Simulation summary

(010) Li5NBr2 surface (space group No. 71), 9.0 Å film / optB88-vdW / theoretical direct gap Eg,dir: 1.274 eV
CsBeCl3 (space group No. 12) / HSE06 hybrid DFT / theoretical direct gap Eg,dir: 7.180 eV
UCdO4 (space group Cmmm), (010) surface, 7.1 Å film / HSE06 hybrid DFT / theoretical direct gap Eg,dir: 3.806 eV
(0001) CdO surface (space group No. 194), 4.7 Å film / HSE06 hybrid DFT / theoretical direct gap Eg,dir: 1.840 eV [experimental value: bulk CdO (Fm-3m): smallest direct gap = 2.28 eV (100 K, thermoreflectance)]
La2GeI2 (space group No. 164), two-dimensional structure, 1 layer / PBEsol+D3 / theoretical direct gap Eg,dir: 0.344 eV
(100) KCd2F5 surface (space group No. 71), 3.5 Å film / r2SCAN+D3(BJ)-ATM / theoretical direct gap Eg,dir: 4.331 eV
(010) Cd4HgS4Te surface (space group No. 8), 4.2 Å film / HSE06 hybrid DFT / theoretical direct gap Eg,dir: 2.792 eV
GaAl4PAs4 (space group Imm2) / DFT (PBEsol) / theoretical direct gap Eg,dir: 1.411 eV
SrInAlTe4, film with its surfaces parallel to the (100) planes, about 12 Å thick (on the ordered crystal's own axes), with Se for the outermost Te / HISS / theoretical direct gap Eg,dir: 2.390 eV
(010) Sc3NO3 surface (space group No. 11), 7.8 Å film / HLE16 / theoretical direct gap Eg,dir: 1.648 eV
(010) Cd2HgS2Se surface (space group No. 44), 6.3 Å film / HSE06 hybrid DFT / theoretical direct gap Eg,dir: 2.021 eV
Ga4AlAsSb4 (space group Cm) / TM / theoretical direct gap Eg,dir: 0.416 eV
(010) Si surface (space group No. 11), 9.6 Å film, hydrogen-capped / HSE06 hybrid DFT / theoretical direct gap Eg,dir: 2.372 eV / surface energy γ relative to the bulk crystal and gas-phase H2: 0.064 J/m2 [experimental value: bulk Si (Fd-3m): smallest direct gap = 3.5 eV (approximate value)]
Zr2Se3Te (space group Cm), sheet, 2 layers / HSE06+D3 / theoretical direct gap Eg,dir: 0.548 eV
(100) In4GaAs5 surface (space group No. 119), 6.4 Å film / HSE06 hybrid DFT / theoretical direct gap Eg,dir: 1.337 eV [experimental value: In0.8Ga0.2As (alloy, zinc blende, F-43m): band gap = 0.52 eV (film, 300 K, photoluminescence)]
(11-20) Sr2AgO2Br surface (space group No. 166), 8.0 Å film / WC / theoretical direct gap Eg,dir: 2.366 eV
Zn4SSe2Te (space group No. 160) / vdW-DF3-opt2 / theoretical direct gap Eg,dir: 0.200 eV
(010) Ag2GeSTe2 surface (space group No. 36), 10.9 Å film / r2SCAN meta-GGA / theoretical direct gap Eg,dir: 0.617 eV
K5H4F (space group No. 71) / HISS / theoretical direct gap Eg,dir: 5.291 eV / directionally averaged hole effective mass (harmonic mean): 1.807 m0
(010) GaTaO4 surface (space group No. 33), 9.3 Å film / HSE12 / theoretical direct gap Eg,dir: 5.407 eV
MgPdF4 (space group Cmmm), (010) surface, 6.7 Å film / HISS (remark: doubtful) / theoretical direct gap Eg,dir: 2.477 eV
Ga2AlAs3 (space group C2), (100) surface, 18.0 Å film / DFT-LDA / theoretical direct gap Eg,dir: 0.806 eV
(10-11) RaAs2O6 surface (space group No. 162), 3.5 Å film / HSE06 hybrid DFT / theoretical direct gap Eg,dir: 5.495 eV
InGa3BP5 (space group R3m), (11-20) surface, 3.8 Å film / r2SCAN meta-GGA / theoretical direct gap Eg,dir: 1.893 eV
(010) Zn2SeTe surface (space group No. 8), 8.3 Å film / HSE06 hybrid DFT / theoretical direct gap Eg,dir: 2.739 eV [experimental value: bulk ZnSe0.5Te0.5 (alloy, F-43m): band gap = 2.3 eV]
Ag2AlBO4 (space group I-4), (100) surface, 7.2 Å film / HSE06 hybrid DFT / theoretical direct gap Eg,dir: 2.741 eV
Ca2MgSbBi (space group No. 36) / HSE06 hybrid DFT / theoretical direct gap Eg,dir: 1.170 eV
In3GaP4 (space group I-42m), (100) surface, 8.7 Å film / r2SCAN meta-GGA / theoretical direct gap Eg,dir: 1.239 eV [experimental value: In0.75Ga0.25P (P63mc): band gap = 1.6 eV (nanostructure, 10 K, photoluminescence assigned to band-to-band emission)]
FrInO2 (space group I-42d), (110) surface, 11.2 Å film / HISS / theoretical direct gap Eg,dir: 3.490 eV
(100) AlGa2N3 surface (space group No. 36), 4.7 Å film / r2SCAN meta-GGA / theoretical direct gap Eg,dir: 1.849 eV [experimental value: AlGa2N3 (alloy, P63mc): band gap = 4.09 eV (film, photoluminescence peak)]
MgLa2O4 (space group No. 64) / LAK / theoretical direct gap Eg,dir: 3.920 eV
BeCu2Br4 (space group I-42m), (100) surface, 11.2 Å film / HSE06 hybrid DFT / theoretical direct gap Eg,dir: 3.916 eV